Calculated properties

1. alpha-TeO2: r2SCAN+rVV10 particle elongation (Gibbs–Wulff construction) 1.11, particle flatness (Wulff model) 1, surface area fraction of the dominant form on the equilibrium crystal shape 95 %, Wulff-shape surface energy Σγ_hkl A_hkl/ΣA_hkl 0.54 J/m^2, formation energy at a particle size of 5 nm -1.053 eV atom⁻¹, sphericity of the equilibrium crystal shape 0.87
2. (10-14)-oriented CeIn(BO3)2 surface (R-3): r²SCAN ionization potential 3.7 eV
3. Ca2LaMg2Ge2O8(AsO4) (Ibca): a hybrid's calculation of manganese's light (HSE06 ΔSCF on r2SCAN+U's structure, scaled to measurement) emission energy Eem of Mn²⁺ 1.45 eV
4. SiSe2 (I-42d): HSE06 formation energy -0.5 eV atom⁻¹; vs measured: SiSe2 (phase not stated): formation enthalpy = -177.6 kJ/mol, or -0.6136 eV/atom (single crystal, 298.15 K, fluorine combustion calorimetry)